Calculated properties

GLLB-SC gives sinoite (N2OSi2) (-1% [001] uniaxial strain) a computed band gap E_g of 7.96 eV.

r2SCAN meta-GGA predicts that Ta3W2C5 (space group I4/mmm) (+1.6% biaxial strain in the (001) plane, other dimensions held) has a density of states within about 0.2 eV of the Fermi energy of 0.372 states/eV per atom.

HSE06@PBE predicts that the indium gallium phosphide In2GaP3 (space group P3m1) has a computed band gap E_g of 1.32 eV.

DFT-LDA gives the sodium lithium sulfide Na5LiS6 (space group Amm2) an orientationally averaged effective hole mass (harmonic average) of 0.972 m_e.

HSE06@PBE gives reidite (O4SiZr) (space group I41/a) a computed lowest direct band-gap energy E_dir of 6.420 eV.

HSE06@PBE gives a sheet of AgBiCl4 an E_vac − E_CBM of 4.23 eV.

GW (G0W0 from PBE) predicts that CdH2O2 (space group P-3m1) (ε_biax = -1% in the (0001) plane) has a computed lowest direct band-gap energy E_dir of 4.029 eV.

DFT (PBE) gives Be3O3SeZn (space group Pm) a computed lowest direct band-gap energy E_dir of 0.428 eV.

DFT (PBEsol) predicts that CuAu-I ordered InGaAs2 (space group P-4m2) (at 6 GPa) has a volume strain ε_V of -7.832 %.

PET-MAD-S 1.6 (machine-learned potential) gives intermetallic LuPdIn (space group P-62m) (ε_biax = +1% in the (0001) plane) a V/N of 20.7 Å³ per atom.

PBE+D3(BJ) gives the titanium tin sulfide TiSnS4 (space group P3m1) (pressurized to 2 GPa) a V/N of 19.6 Å³ per atom.

PBE+D2 gives intermetallic MnCoPdNi (space group Pmmm) a computed band gap E_g of 0.00 eV.

DFT (PBE) gives beta-O7Si2Y2 (space group C2/m) (+1.6% axial strain along [001] at fixed cross-section) an average nearest-neighbour interatomic distance of 1.762 angstrom, a shortest O–neighbor distance in the first coordination shell of 1.646 angstrom and a longest O bond length in the first coordination shell of 1.655 angstrom.

DFT (PBEsol) predicts that ordered W0.5Mo0.5Si2 (space group P2) (ε_biax = +1.5% in the (001) plane) has a lattice parameter along the a axis of 4.640 angstrom, a cell parameter along the b axis of 8.042 angstrom, a c-axis lattice parameter of 6.524 angstrom, a theoretical density of 8.024 g cm⁻³, an average nearest-neighbour interatomic distance of 2.546 angstrom and a shortest Si–neighbor distance in the first coordination shell of 2.538 angstrom.

DFT (PBEsol) gives 4H-CSi (ε_biax = +3% in the (0001) plane) a V/N of 10.9 Å³ per atom. Measurements on unstrained CSi (R3m) find a volume of 10.33 Å³/atom (diffraction).

DFT (PBE) predicts that the scandium copper sulfide ScCuS2 (space group P3m1) has a lowest zone-centre optic mode frequency (negative when imaginary) of 95.21 cm^-1, a one-third of the trace of the high-frequency dielectric tensor of 10.44 and a directionally averaged long-wavelength refractive index of 3.231.

r2SCAN meta-GGA gives cubic AlN (space group F-43m) (-1% [001] uniaxial strain) a lowest zone-centre optic mode frequency (negative when imaginary) of 662.0 cm^-1, a one-third of the trace of the high-frequency dielectric tensor of 4.253, a directionally averaged long-wavelength refractive index of 2.062 and a birefringence Δn (n_e − n_o) of 0.002. In the lab, unstrained AlN (phase not stated) shows a refractive index of 2.2 (single crystal, approximate, nearly constant over 400-600 nm). In the lab, unstrained AlN (zinc blende, F-43m) shows an electronic permittivity of 4.2.

DFT (PBE) gives Ta2NbSi6 (space group C222) a formation energy of -0.51 eV atom⁻¹.

DFT (PBEsol) predicts that the calcium zinc telluride CaZnTe2 (space group R-3m) (remark: doubtful: the gap is so narrow that the bands may be inverted) has an electron effective mass m* of 0.24 m_e.

DFT (PBE) gives the tungsten molybdenum silicide W2MoSi6 (space group C222) (+0.8% [100] uniaxial strain) a V/N of 13.7 Å³ per atom.

DFT (PBEsol) gives Al2As3GaInP (space group Pm) (ε_biax = +1.5% in the (001) plane) a lattice parameter along the a axis of 5.781 angstrom, a cell parameter along the b axis of 4.099 angstrom, a c-axis lattice parameter of 8.045 angstrom, a theoretical density of 4.305 g cm⁻³, an average nearest-neighbour interatomic distance of 2.447 angstrom and a shortest P–neighbor distance in the first coordination shell of 2.373 angstrom.

DFT (PBEsol) predicts that Rb2SnGeI6 (space group P4/mmm) has a computed band gap E_g of 0.00 eV.

DFT (PBE) gives the barium titanium oxide BaTi3O6 (space group P4/mmm) (pressurized to 12 GPa) (remark: doubtful: the run may have ended in a false, metastable or unconverged electronic or spin state) a volume strain ε_V of -6.183 %.

PET-MAD-S 1.6 (machine-learned potential) predicts that the titanium nitride Ti2N (space group R-3m) has a compression modulus of 167 GPa.

PW91 predicts that the titanium bismuth scandium oxide TiBiSc2O6 (space group R32) has a net spin moment of 0.07 μB per atom.

HSE06@PBE gives the potassium mercury oxide K2HgO2 (space group I4/mmm) a computed lowest direct band-gap energy E_dir of 3.792 eV.

PBE+D3(BJ) predicts that the molybdenum tantalum tin selenide MoTaSnSe6 (space group P3m1) (pressurized to 4 GPa) has a V/N of 20.4 Å³ per atom.

PET-OMAD-S (machine-learned potential) gives hollandite Ir4KO8 (space group I4/m) (ε_biax = -2% in the (001) plane) a V/N of 11.6 Å³ per atom. Experiment gives unstrained Ir4KO8 (I4/m) a volume of 12.23 Å³/atom (110 K, diffraction).

PET-OMAD-S+D3(BJ) (machine-learned potential) predicts that As3Ga3InSb (space group Pmm2) has a formation energy of -0.16 eV atom⁻¹.

r2SCAN meta-GGA predicts that the cobalt platinum germanide Co4PtGe (space group P-6m2) has a formation energy of 0.06 eV atom⁻¹.

DFT (PBE) predicts that the potassium bismuth titanium oxide KBiTi2O6 (space group Fm-3m) (remark: doubtful) has an orientationally averaged effective hole mass (harmonic average) of 1.447 m_e.

DFT (PBEsol) gives ordered Zr0.5Hf0.5N (space group P4/mmm) a density of states within about 0.2 eV of the Fermi energy of 0.299 states/eV per atom, a Fermi-surface average of v_F of 10.45 10⁵ m/s, a polycrystalline shear modulus in the Voigt-Reuss-Hill approximation of 167.3 GPa, a modulus of elasticity (Hill average) of 418.5 GPa, a stiffness matrix element C11 of 495.8 GPa and a stiffness matrix element C12 of 236.7 GPa.